compound	symmetry	case	theory	remark	result	measured
TiWNi2Si4	P2/m	-	PET-OMat-S (machine-learned potential)	-	min. optical phonon freq. at Γ (imag. as negative) 85.28 cm^-1	-
Cu2CdHfO4	C2/m	-	MACE-MPA-0 (machine-learned potential)	-	min. optical phonon freq. at Γ (imag. as negative) 49.56 cm^-1	-
Ge5Si3	P3m1	(0001) biaxial strain, ε = +1%	DFT-LDA	-	min. optical phonon freq. at Γ (imag. as negative) 55.77 cm^-1	-
α-quartz SiO2	P3221	at 1.5 GPa	GGA-PBE	-	min. optical phonon freq. at Γ (imag. as negative) 123.4 cm^-1; average electronic part of the relative permittivity 2.488; n_avg (long-wavelength limit, mean over directions) 1.577; birefringence (ne − no) 0.010	SiO2 (quartz, P3121) at ambient pressure: refractive index 1.544 (at 589 nm, birefringent), size of the birefringence 0.009 (approximate value); SiO2 (α-quartz, P3121) at ambient pressure: electronic permittivity 2.4
NiAg	R-3m	at p = 1.5 GPa	EAM (force field)	-	min. optical phonon freq. at Γ (imag. as negative) 95.14 cm^-1	-
In2GaAlSe6	P-6m2	-	PBE+D3(BJ)-ATM	-	min. optical phonon freq. at Γ (imag. as negative) -118.3 cm^-1	-
strontium difluoride	Pnma	-	GGA-PBEsol	-	min. optical phonon freq. at Γ (imag. as negative) 55.05 cm^-1; average electronic part of the relative permittivity 2.457; n_avg (long-wavelength limit, mean over directions) 1.568	refractive index 1.482 (at 589 nm, 9-coordinate polymorph); SrF2 (fluorite, Fm-3m): electronic permittivity 2.08
WMoGe2Si2	P4/mmm	-	GGA-PBEsol	-	min. optical phonon freq. at Γ (imag. as negative) 136.3 cm^-1	-
Pt2Ni2GeSi3	Pm	-	PET-OMat-S (machine-learned potential)	-	min. optical phonon freq. at Γ (imag. as negative) 66.29 cm^-1	-
HfTaW	Imma	-	SevenNet-0 (machine-learned potential)	-	min. optical phonon freq. at Γ (imag. as negative) 37.35 cm^-1	-
In2GaAlN4	P3m1	at 3 GPa	PET-OMat-S (machine-learned potential)	-	min. optical phonon freq. at Γ (imag. as negative) 70.22 cm^-1	-
AuAgSb	P4/nmm	-	MACE-MPA-0 (machine-learned potential)	-	min. optical phonon freq. at Γ (imag. as negative) 44.40 cm^-1	-
CdI2-type platinum(IV) selenide	-	at p = 1.5 GPa	DFT-LDA	-	min. optical phonon freq. at Γ (imag. as negative) 165.8 cm^-1	-
Heusler VMn2Al	Fm-3m	-	GGA-PBEsol	doubtful	min. optical phonon freq. at Γ (imag. as negative) 256.5 cm^-1	-
HgZn2SeTe2	P3m1	-	CHGNet 0.3.0 (machine-learned potential)	doubtful: it relaxed to a cell whose proportions differ from the given one's by over 8%	min. optical phonon freq. at Γ (imag. as negative) -65.96 cm^-1	-
MoSeTe	-	two-dimensional crystal, both in-plane lattice constants changed by +3%	GGA-PBEsol	-	min. optical phonon freq. at Γ (imag. as negative) 135.5 cm^-1	-
RhCo	P-6m2	-	GGA-PBEsol	-	min. optical phonon freq. at Γ (imag. as negative) 161.2 cm^-1	-
CuNi3	Pm-3m	-	GGA-PBEsol	-	min. optical phonon freq. at Γ (imag. as negative) 206.4 cm^-1	-
BiSbSeTe2	-	sheet, +1% biaxial strain in its plane	GGA-PBE	-	min. optical phonon freq. at Γ (imag. as negative) 37.64 cm^-1	-
plumbous iodide	-	two-dimensional crystal	PET-OMat-S (machine-learned potential)	-	min. optical phonon freq. at Γ (imag. as negative) 53.46 cm^-1	-
rock-salt sodium bromide	-	(001) biaxial strain, ε = +1.5%	PW91	-	min. optical phonon freq. at Γ (imag. as negative) 110.2 cm^-1	-
hexagonal lanthanum oxysulphide	P-3m1	strained +6.75% in shear between [11-20] and [1-100]	GGA-PBE	-	min. optical phonon freq. at Γ (imag. as negative) 96.16 cm^-1; average electronic part of the relative permittivity 5.253; n_avg (long-wavelength limit, mean over directions) 2.292	unstrained La2O2S (P-3m1): electronic permittivity 4.67; unstrained La2O2S (hexagonal, P-3m1): refractive index 2.2 (single crystal)
BaSr2Hf3O9	P4/mmm	-	GGA-PBEsol	-	min. optical phonon freq. at Γ (imag. as negative) 12.18 cm^-1	-
2H-stannic sulfide	P-3m1	+1% [1-100] uniaxial strain	PET-MAD-S 1.6+D3(BJ) (machine-learned potential)	-	min. optical phonon freq. at Γ (imag. as negative) 202.3 cm^-1	-
erniggliite (Tl2As2SnS6)	-	-	GGA-PBEsol	-	min. optical phonon freq. at Γ (imag. as negative) 34.12 cm^-1	-
SnZrSi2O8	P3m1	-	rigid-ion Morse (force field)	-	min. optical phonon freq. at Γ (imag. as negative) -227.8 cm^-1	-
SnPbSe2	R-3m	-3.6% biaxial strain in the (10-10) plane	PET-MAD-S 1.6 (machine-learned potential)	-	min. optical phonon freq. at Γ (imag. as negative) -35.58 cm^-1	-
calcium zirconium trioxide	I4/mcm	-	rigid-ion Morse (force field)	-	min. optical phonon freq. at Γ (imag. as negative) -167.3 cm^-1	-
SrCd2Ag	P4/mmm	-	GGA-PBEsol	-	min. optical phonon freq. at Γ (imag. as negative) 77.37 cm^-1	-
LiAg2Sb	Fm-3m	-	MACE-MPA-0 (machine-learned potential)	-	min. optical phonon freq. at Γ (imag. as negative) 75.46 cm^-1	-
LaPdAl3	I4mm	-	GGA-PBE	-	min. optical phonon freq. at Γ (imag. as negative) 87.34 cm^-1	-
K2HgZnAs2	P-6m2	-	PET-OMat-S (machine-learned potential)	-	min. optical phonon freq. at Γ (imag. as negative) 28.75 cm^-1	-